Computed values

| Compound | Space group | Case | Theory | Calculated lowest direct bandgap [eV] | observed |
|---|---|---|---|---|---|
| h-boron nitride | P63/mmc, No. 194 | uniaxially strained by +1% along [1-100] | PW91 | 3.520 | BN (hexagonal layered, P63/mmc): smallest direct gap = 6.36 eV (film, 300 K, photocurrent excitation spectroscopy) |
| Ge3Si3N8 | Pm, No. 6 | - | DFT-PBE | 3.167 | - |